Calculated properties

We ran CHGNet 0.3.0 (machine-learned potential) on palladium in Fd-3m (remark: without LO-TO splitting) and found that its highest phonon wavenumber at q = 0 (without LO–TO splitting) is 320 cm-1.
We ran GFN1-xTB (tight binding) on ordered InP0.5As0.5 in P-4m2 (+3.6% [110]/[001] shear strain) (remark: without LO-TO splitting) and found that its highest phonon wavenumber at q = 0 (without LO–TO splitting) is 330 cm-1.
We ran DFT-PBE on Li2ZnOSe in P4/mmm (ε_[100] = -1.2%, uniaxial) (remark: without LO-TO splitting) and found that its highest phonon wavenumber at q = 0 (without LO–TO splitting) is 524 cm-1.
When a sheet of stannic selenide is calculated with CHGNet 0.3.0 (machine-learned potential) (remark: without LO-TO splitting), the highest phonon wavenumber at q = 0 (without LO–TO splitting) is 158 cm-1.
When ordered Hg0.5Zn0.5Te in P-4m2 is calculated with PET-OMat-S (machine-learned potential) (remark: without LO-TO splitting), the highest phonon wavenumber at q = 0 (without LO–TO splitting) is 159 cm-1.
When Ge0.25Si0.75 (diamond-type random alloy, Fd-3m) is measured, the highest zone-centre phonon is 502 cm⁻¹ (film, 300 K, Raman scattering). We ran Tersoff (force field) on ordered Ge0.25Si0.75 in P2/m (+1% [100] uniaxial strain, lateral dimensions fixed) (remark: without LO-TO splitting) and found that its highest phonon wavenumber at q = 0 (without LO–TO splitting) is 521 cm-1.
When ordered Mg0.5Cd0.5Se in R3m is calculated with DFT (LDA) (remark: without LO-TO splitting), the highest phonon wavenumber at q = 0 (without LO–TO splitting) is 296 cm-1.
When lithium gallium disulfide in P-3m1 (+3% isotropic strain within the (0001) plane) is calculated with DFT-PBEsol (remark: without LO-TO splitting), the highest phonon wavenumber at q = 0 (without LO–TO splitting) is 362 cm-1.
We ran bond-order (force field) on ordered CdSe0.5Te0.5 in P-4m2 (remark: without LO-TO splitting) and found that its highest phonon wavenumber at q = 0 (without LO–TO splitting) is 218 cm-1.
When BaPbNb2O6 in P4mm is calculated with MACE-MPA-0 (machine-learned potential) (remark: without LO-TO splitting), the highest phonon wavenumber at q = 0 (without LO–TO splitting) is 517 cm-1.
As measured, Ge (Fd-3m) has a highest zone-centre phonon of 301 cm⁻¹ (diamond type, Raman scattering). We ran DFT-PBE on diamond-cubic germanium (remark: without LO-TO splitting) and found that its highest phonon wavenumber at q = 0 (without LO–TO splitting) is 276 cm-1.
We ran MACE-MPA-0 (machine-learned potential) on Pb3SSe2 in P-3m1 (remark: without LO-TO splitting) and found that its highest phonon wavenumber at q = 0 (without LO–TO splitting) is 225 cm-1.
When Fe3MnPt3Ni in P2/m is calculated with MACE-MPA-0 (machine-learned potential) (remark: without LO-TO splitting), the highest phonon wavenumber at q = 0 (without LO–TO splitting) is 258 cm-1.
We ran DFT (r2SCAN) on BeCu2 in Fd-3m (remark: without LO-TO splitting) and found that its highest phonon wavenumber at q = 0 (without LO–TO splitting) is 435 cm-1.
When YSc2N3 in Cmcm (-2.25% [010] uniaxial strain, lateral dimensions fixed) is calculated with DFT-PBE (remark: without LO-TO splitting), the highest phonon wavenumber at q = 0 (without LO–TO splitting) is 620 cm-1.
We ran DFT-PBEsol on orthorhombic ruthenium diboride (+2% [001] uniaxial strain, lateral dimensions fixed) (remark: without LO-TO splitting) and found that its highest phonon wavenumber at q = 0 (without LO–TO splitting) is 835 cm-1.
When SrCdF4 in R-3m (at 4 GPa) is calculated with DFT-PBEsol (remark: without LO-TO splitting), the highest phonon wavenumber at q = 0 (without LO–TO splitting) is 353 cm-1.
When Fe2PtCo in Pmmm is calculated with EAM (force field) (remark: without LO-TO splitting), the highest phonon wavenumber at q = 0 (without LO–TO splitting) is 281 cm-1.
We ran PET-OMat-S (machine-learned potential) on Ta2ZrN3 in P-6m2 (remark: without LO-TO splitting) and found that its highest phonon wavenumber at q = 0 (without LO–TO splitting) is 474 cm-1.
When ordered PbTe0.5S0.5 in R-3m (+3% isotropic strain within the (0001) plane) is calculated with DFT (r2SCAN) (remark: without LO-TO splitting), the highest phonon wavenumber at q = 0 (without LO–TO splitting) is 160 cm-1.
We ran DFT-PBEsol on CdZn2SeTe2 in Cm (using the CdZn2STe2 cell parameters) (remark: without LO-TO splitting) and found that its highest phonon wavenumber at q = 0 (without LO–TO splitting) is 227 cm-1.
When GeTe (R3m) is measured, the highest zone-centre phonon is 122 cm⁻¹ (rhombohedral, A1 mode, Raman). We ran DFT (LDA) on alpha-GeTe in R3m (remark: without LO-TO splitting) and found that its highest phonon wavenumber at q = 0 (without LO–TO splitting) is 139 cm-1.
We ran SevenNet-l3i5 (machine-learned potential) on CsScF4 in I-4m2 (remark: without LO-TO splitting) and found that its highest phonon wavenumber at q = 0 (without LO–TO splitting) is 562 cm-1.
When HgGeNAs in P3m1 (using the HgSiNAs cell parameters) is calculated with PET-OMAD-S (machine-learned potential) (remark: without LO-TO splitting), the highest phonon wavenumber at q = 0 (without LO–TO splitting) is 700 cm-1.